DFT results

| formula | space group | case | method | remark | result | measured |
|---|---|---|---|---|---|---|
| SrAl2S2Se2 | Cccm | on the lattice of SrGa2S2Se2 | SG4 | - | calculated energy band gap 3.29 eV | - |
| Mg2PtPd | P4/mmm | - | DFT-PBEsol | - | mean ρ_0 × λ over crystal directions 12.00 10⁻¹⁶ Ω m²; in-plane ρλ product 14.09 10⁻¹⁶ Ω m²; ρ_0λ along c 9.258 10⁻¹⁶ Ω m²; ν (Hill average) 0.307; polycrystalline longitudinal elastic wave velocity v_l 4.501 km s⁻¹; S-wave velocity of the polycrystalline material 2.375 km s⁻¹ | - |
| In5Al3As8 | R3m | on the lattice of In5Al3P8 | optB88-vdW | - | calculated energy band gap 0.63 eV | - |
| Ag1 Al1 Zr1 | P6̄m2 | - | LDA+SOC | - | DOS near E_F (about ±0.2 eV) 0.714 states/eV per atom; avg. Fermi velocity v_F 3.522 10⁵ m/s | - |
| MgIr2Ga | Fm-3m | - | DFT-PBEsol | - | DOS near E_F (about ±0.2 eV) 0.281 states/eV per atom; avg. Fermi velocity v_F 9.041 10⁵ m/s | - |
| Heusler TiFe₂Sn | Fm3̄m | under +3.6% shear between [001] and [110] | DFT (r2SCAN) | - | ΔE vs. the undeformed cell 7.072 meV atom⁻¹; shear stress component 4.685 GPa | - |
| Pd7 V1 | I4/mmm | uniaxial strain ∥ [110]: +1% | PET-OMAD-S (machine-learned potential) | - | ΔE vs. the undeformed cell 0.896 meV atom⁻¹; uniaxial tensile stress (negative in compression) 1.904 GPa | - |
| Al1 Ba2 Bi1 O6 | Fm3̄m | - | DFT (r2SCAN) | without LO-TO splitting | highest-frequency Γ mode without LO–TO splitting 683 cm⁻¹ | - |
| As1 B2 Na6 P3 | R3 | - | MACE-MPA-0 (machine-learned potential) | - | lowest optical phonon frequency at Γ (imaginary shown as negative) 73.53 cm⁻¹ | - |
| C1 Ti6 | P3̄1m | at the lattice parameters of Ti₆N | DFT-PBEsol | - | calculated energy band gap 0.00 eV | - |
| Na2Au2SnPbO4 | C2 | on the lattice of Ag2Au2SnPbO4 | DFT-PBEsol | - | calculated energy band gap 0.64 eV | - |
| Ag2 S1 Sn1 Te2 | Cmc2₁ | - | DFT-PBEsol | - | volume per atom 29.1 Å3/atom | - |
| Ni2 Si2 Zr1 | I4/mmm | - | RPA@r²SCAN | - | ΔH_f -0.74 eV atom⁻¹ | - |
| Al1 Hg1 In1 Te4 | I4̄ | - | hybrid DFT (HSE06) | - | lowest optical phonon frequency at Γ (imaginary shown as negative) 41.44 cm⁻¹ | - |
| NaYSSe | R3m | - | DD-r²SCANH | - | calculated energy band gap 3.35 eV | - |
| Cu3 Fe2 | I4/mmm | - | MACE-MPA-0 (machine-learned potential) | - | single-crystal elastic constant C44 88.94 GPa; ν (Hill average) 0.333; polycrystalline longitudinal elastic wave velocity v_l 5.016 km s⁻¹; S-wave velocity of the polycrystalline material 2.510 km s⁻¹; Debye temperature Θ_D from the average sound velocity 366.5 K | - |
| O2 Rb1 Sc1 | P6₃/mmc | - | PBEsol+U | - | volume per atom 16.2 Å3/atom | volume 14.63 Å³/atom (diffraction) |
| Heusler TiCo₂Ga | - | +4.5% (001) biaxial strain, out-of-plane dimension fixed | DFT (r2SCAN) | doubtful | magnetization M 0.27 μB per atom | unstrained TiCo2Ga (L2_1, Fm-3m): saturation moment per atom 0.188 μB |
| Ir1 K1 S2 | P3̄m1 | - | MS1 | - | m_h* (harmonic average over directions) 0.961 m_e | - |
| Ba2 Se1 Sr2 Te7 Ti2 | P1 | P = 4 GPa | DFT-PBEsol | without LO-TO splitting | highest-frequency Γ mode without LO–TO splitting 354 cm⁻¹ | - |
| Ni1 Rh1 Si4 | R3̄m | - | DFT (r2SCAN) | - | volume per atom 14.0 Å3/atom | - |
| Pb1 Sr4 Te5 | I4/m | - | DFT-PBEsol | - | bulk modulus K 37 GPa | - |
| Mo4 Nb1 Si1 | Amm2 | - | HISS | - | volume per atom 15.1 Å3/atom | - |
| B19 TiPt | Pmma | uniaxial strain ∥ [001]: +3% | hybrid DFT (HSE06) | - | DOS near E_F (about ±0.2 eV) 0.689 states/eV per atom; avg. Fermi velocity v_F 4.300 10⁵ m/s; ΔE vs. the undeformed cell 11.43 meV atom⁻¹; uniaxial tensile stress (negative in compression) 7.636 GPa | - |
| Hg1 Se1 Te4 Zn4 | Cm | +1.5% (001) biaxial strain, out-of-plane dimension fixed | Stillinger-Weber (force field) | - | lowest optical phonon frequency at Γ (imaginary shown as negative) 41.89 cm⁻¹ | - |
| C3 Ta5 Ti1 | R3 | - | DFT (r2SCAN) | - | ρ(300 K) 26.6 μΩ cm | - |
| Fe1 Pd1 Pt2 | P4/mmm | - | hybrid DFT (HSE06) | not the ground state | calculated energy band gap 0.00 eV | - |
| In1 K2 Sr1 | P4/mmm | - | hybrid DFT (HSE06) | - | lowest optical phonon frequency at Γ (imaginary shown as negative) 29.40 cm⁻¹ | - |
| B1 Nb1 Ru1 | P6̄2m | - | hybrid DFT (HSE06) | doubtful: it includes the strain energy of another functional's geometry | ΔH_f -0.69 eV atom⁻¹ | - |
| In2 Ni1 Pd1 | Fm3̄m | - | DFT (LDA) | - | DOS near E_F (about ±0.2 eV) 0.379 states/eV per atom; avg. Fermi velocity v_F 9.077 10⁵ m/s | - |
| Mo3 S8 W1 | P6̄m2 | - | HSE06+D3(BJ) | - | electron effective mass m* 0.51 m_e | - |
| Ge2 Si1 Sn1 | P3m1 | P = 1.5 GPa | GFN1-xTB (tight binding) | - | volume per atom 25.0 Å3/atom | - |